Simulation summary

| crystal | symmetry | system | theory | result | measured |
|---|---|---|---|---|---|
| SrPbTi₂O₆ | P4/mmm, No. 123 | - | PBE | calculated band-gap energy 1.86 eV | Pb0.5Sr0.5TiO3 (alloy): optical gap = 3.55 eV (film) |
| YNbO4 | Cmmm | - | HSE06@PBE | calculated lowest direct bandgap 4.481 eV | YNbO4 (monoclinic fergusonite, C2/c): band gap = 4.55 eV (powder, UV-vis diffuse reflectance) |
| MgZnO2 | Pm | +1% biaxial strain in the (010) plane | PBE | V/N 12.4 Å3/atom | - |
| NbTaC2 | P4/mmm | - | PBE | V/N 11.2 Å3/atom | - |